Simulation summary

* Ca4TeSe3 [R-3m]: r2SCAN (remark: without LO-TO splitting) top optical phonon 252 cm⁻¹
* In3Sb2 [P-3m1]: PBEsol density of states within about 0.2 eV of the Fermi level 0.368 states/eV per atom, Drude plasma energy (mean over directions) 4.556 eV, Drude plasma energy (in the basal plane) 5.030 eV, Drude plasma energy (along c) 3.417 eV, resistivity times mean free path, ρλ (mean over directions) 20.23 10⁻¹⁶ Ω m², resistivity times mean free path, ρλ (in the basal plane) 16.80 10⁻¹⁶ Ω m²
* CdO [R3m]: LDA volume 15.8 Å³ per atom [experiment: CdO (Fm-3m): volume 12.95 Å³/atom (diffraction)]
* Li2AgSn [F-43m]: r2SCAN lowest optical phonon at the zone centre (negative if imaginary) 121.5 cm⁻¹, electron-phonon coupling constant λ 0.359, electrons' mean free path at 300 K 14.00 nm
* BeCd3Se4 [I-42m]: PET-MAD-S 1.6 (machine-learned potential) (remark: without LO-TO splitting) top optical phonon 450 cm⁻¹
* W2AuPd3 [Pmm2], uniaxial strain ε = +1.6% along [001]: CHGNet 0.3.0 (machine-learned potential) energy relative to the unstrained cell 0.775 meV/atom, uniaxial stress, positive in tension 0.911 GPa
* chalcopyrite ZnSiN2, -1% equibiaxial strain in (110): HISS calculated smallest direct gap 5.449 eV, energy relative to the unstrained cell 3.091 meV/atom, mean in-plane stress, positive in tension -4.957 GPa
* MoS3 [Imma], -2% equibiaxial strain in (001): GFN1-xTB (tight binding) lowest optical phonon at the zone centre (negative if imaginary) 61.08 cm⁻¹